formula & space group & system & method & remark & result & expt. \\
\hline
HfTiS$_{6}$ & - & isolated sheet, +2% equibiaxial in-plane strain & DFT (PBE) & doubtful & valence band maximum below the vacuum level 5.82 eV & - \\
W2Mo & Fmmm & - & DFT (r2SCAN) & - & average DOS within approximately ±0.2 eV of the Fermi level 0.437 states/eV per atom; Fermi-surface average of v$_{F}$ 8.092 10⁵ m/s & - \\
trigonal SiGe & P3m1, No. 156 & biaxially strained by +1% in the (10$\bar{1}$0) plane & Tersoff (force field) & - & elastic strain energy 2.397 meV per atom; mean in-plane stress σ$_{∥}$ (positive = tensile) 1.782 GPa & - \\
AgInBi & Imm2 & +2% uniaxial strain along [010], other dimensions held & DFT (r2SCAN) & - & mean nearest-neighbour (NN) spacing 3.141 Å; shortest center-to-vertex distance in the Bi coordination polyhedron 3.202 Å; longest Bi–neighbour distance in the first coordination sphere 3.593 Å & - \\
Fe3CoPdNi & P4mm & - & DFT (PBEsol) & - & magnetization M 1.89 μB per atom & - \\
monoclinic Ge$_{3}$Si$_{5}$ & Cm, No. 8 & +0.75% uniaxial strain parallel to [100] & PET-OMat-S (machine-learned potential) & - & elastic strain energy 0.587 meV per atom; uniaxial normal stress (compression negative) 1.132 GPa & - \\
monoclinic CsRbLi$_{4}$I$_{6}$ & C2/m, No. 12 & - & HSE06@PBE & - & calculated band gap E$_{g}$ 4.46 eV & - \\
Ni3In & Pm-3m & - & DFT (PBE) & - & lowest q = 0 optical phonon frequency ν$_{opt}$ (minus sign if imaginary) 125.0 cm⁻¹ & - \\
AlB7N8 & Cmm2 & - & PBE+D3(BJ) & - & calculated band gap E$_{g}$ 3.60 eV & - \\
tetragonal PbCaRu$_{2}$O$_{6}$ & I$\bar{4}$2m, No. 121 & -3% uniaxial strain parallel to [100] & MACE-MPA-0 (machine-learned potential) & - & elastic strain energy 3.516 meV per atom; uniaxial normal stress (compression negative) -3.037 GPa & - \\
tetragonal AgInSe$_{2}$ (silver indium selenide) & I4/mcm, No. 140 & - & PET-OMAD-S (machine-learned potential) & - & volume per atom 22.5 Å³/atom & AgInSe2 (I-42d): volume 27.27 Å³/atom (diffraction) \\
rhombohedral Nb$_{4}$VC$_{5}$ & R$\bar{3}$m, No. 166 & - & DFT (PBEsol) & - & unit-cell edge length a 3.110 Å; cell length c 37.85 Å; density 7.584 g cm⁻³; mean nearest-neighbour (NN) spacing 2.183 Å; shortest center-to-vertex distance in the C coordination polyhedron 2.123 Å; longest C–neighbour distance in the first coordination sphere 2.223 Å & - \\
MnNi2O4 & Fd-3m & - & DFT (r2SCAN) & - & highest spin magnetic moment among all atomic sites 3.730 μ_B & - \\
Zn2GeO3 & P3m1 & - & rev-vdW-DF2 & - & electron effective mass m* 0.28 m_0 & - \\
orthorhombic TaNbB$_{2}$ & Amm2, No. 38 & ε = +3% along [100], all other strain components zero & DFT (PBE) & - & calculated band gap E$_{g}$ 0.00 eV & - \\
orthorhombic GaAl$_{2}$BN$_{4}$ & Pmm2, No. 25 & at p = 8 GPa & rev-vdW-DF2 & - & volume per atom 11.4 Å³/atom & - \\
orthorhombic Nb$_{3}$Pt$_{2}$Al$_{7}$ & Fmmm, No. 69 & - & PET-OMat-S (machine-learned potential) & without LO-TO splitting & highest-frequency Γ mode without LO–TO splitting 360 cm⁻¹ & - \\
PtGe & R-3m & on the lattice of SnGe & DFT (PBE) & - & average DOS within approximately ±0.2 eV of the Fermi level 1.351 states/eV per atom; Fermi-surface average of v$_{F}$ 2.545 10⁵ m/s & - \\
Nb4WSi & P4/mcc & - & DFT (LDA) & - & average DOS within approximately ±0.4 eV of the Fermi level 1.017 states/eV per atom & - \\
LiAlO2 & R-3m & - & PET-OMat-S (machine-learned potential) & doubtful: the cell is unstable against strain in DFT & c$_{11}$ 275.3 GPa; c$_{12}$ 74.73 GPa; c$_{13}$ 25.90 GPa; c$_{33}$ 411.7 GPa; c$_{44}$ -33.13 GPa & - \\
SrSnO2S & P4/mmm & - & SevenNet-0 (machine-learned potential) & - & c$_{44}$ 33.63 GPa; polycrystalline Poisson's ratio ν (Hill average) 0.266; polycrystalline longitudinal sound velocity 5.931 km s⁻¹; polycrystalline transverse sound velocity 3.348 km s⁻¹; θ$_{D}$ from the mean sound velocity 428.2 K & - \\
orthorhombic Pb$_{2}$SSe & Pmm2, No. 25 & +0.5% uniaxial strain parallel to [010] & DFT (PBE) & - & elastic strain energy 0.227 meV per atom; uniaxial normal stress (compression negative) 0.543 GPa & - \\
W2MoSi6 & C222 & +1.5% uniaxial strain along [100] & DFT (PBE) & - & volume per atom 13.7 Å³/atom & - \\
Zr2NbVSi4 & Pmmm & - & PET-OMAD-S (machine-learned potential) & without LO-TO splitting & highest-frequency Γ mode without LO–TO splitting 406 cm⁻¹ & - \\